intermetallic TiVNi in I4mm, using the TiNbNi cell parameters
functional: HSE
density of states N(E) averaged over approximately E_F ± 0.2 eV: 0.437 states/eV per atom
Fermi-surface average of v_F: 3.749 10⁵ m/s

dimanganese arsenide in P4/nmm, [100] axis strained uniaxially by +3%
functional: LDA
density of states N(E) averaged over approximately E_F ± 0.2 eV: 1.001 states/eV per atom
degree of spin polarisation around E_F: -33.61 %
maximum site-projected spin moment: 3.222 Bohr magnetons
experimental value: unstrained Mn2As (P4/nmm): ordered moment 3.5 μB (for Mn, neutron powder diffraction)

WGe in P213, -3% uniaxial strain along [111]
functional: GGA-PBEsol
density of states N(E) averaged over approximately E_F ± 0.2 eV: 0.611 states/eV per atom
strain energy: 14.46 meV per atom
longitudinal stress in uniaxial tension (+) or compression (−): -10.12 GPa

AuPd3 in I4/mmm, on the lattice of AuCu3
functional: BEEF-vdW
density of states N(E) averaged over approximately E_F ± 0.2 eV: 1.415 states/eV per atom
Fermi-surface average of v_F: 2.698 10⁵ m/s

tin lead silicide Sn3Pb6Si in R3m
functional: HISS
density of states N(E) averaged over approximately E_F ± 0.2 eV: 0.138 states/eV per atom

intermetallic LuPd4In in F-43m, using the LuCu4In cell parameters
functional: LAK
density of states N(E) averaged over approximately E_F ± 0.2 eV: 0.470 states/eV per atom

mercury boride Hg2B in P-3m1
functional: r²SCAN
density of states N(E) averaged over approximately E_F ± 0.2 eV: 0.316 states/eV per atom

calcium gold carbide CaAuC2 in Amm2
functional: GGA-PBEsol
density of states N(E) averaged over approximately E_F ± 0.2 eV: 0.255 states/eV per atom
Fermi-surface average of v_F: 5.070 10⁵ m/s
VRH shear modulus G: 48.06 GPa
E_Hill: 123.1 GPa
intraband plasma frequency ω_p (isotropic average): 3.675 eV
direction-averaged ρλ: 20.47 10⁻¹⁶ Ω m²

intermetallic Ti4WRu3 in P4/mmm
functional: HSEsol
density of states N(E) averaged over approximately E_F ± 0.2 eV: 0.373 states/eV per atom

cobalt gallium germanide Co4Ga3Ge in P4/mmm, [110] axis strained uniaxially by +1%
functional: GGA-PBEsol
density of states N(E) averaged over approximately E_F ± 0.2 eV: 0.552 states/eV per atom
degree of spin polarisation around E_F: 36.82 %
maximum site-projected spin moment: 0.576 Bohr magnetons
strain energy: 0.580 meV per atom
longitudinal stress in uniaxial tension (+) or compression (−): 1.852 GPa

intermetallic WRhAl in P3_112
functional: r2SCAN+D3(BJ)+SOC
density of states N(E) averaged over approximately E_F ± 0.2 eV: 0.516 states/eV per atom

scandium cadmium silicide Sc2CdSi2 in P4/mbm
functional: GGA-PBEsol
density of states N(E) averaged over approximately E_F ± 0.2 eV: 0.348 states/eV per atom
VRH shear modulus G: 66.03 GPa
E_Hill: 161.9 GPa
C11: 164.8 GPa
C12: 61.31 GPa
C13: 71.92 GPa

niobium boride NbB4 in P6_3/mmc
functional: HSE
density of states N(E) averaged over approximately E_F ± 0.2 eV: 0.194 states/eV per atom

P2SSe2 in R-3m, on the lattice of As2SSe2
functional: rVV10
density of states N(E) averaged over approximately E_F ± 0.2 eV: 0.099 states/eV per atom

scandium rhodium nickel boride ScRh2NiB in P4/mmm
functional: r²SCAN
density of states N(E) averaged over approximately E_F ± 0.2 eV: 0.056 states/eV per atom

intermetallic Ag2In in Cmcm, (001) biaxial strain, ε_∥ = +1.5%, ε_⊥ = 0
functional: HISS
density of states N(E) averaged over approximately E_F ± 0.2 eV: 0.238 states/eV per atom
strain energy: 4.341 meV per atom
mean biaxial stress (tension positive): 2.328 GPa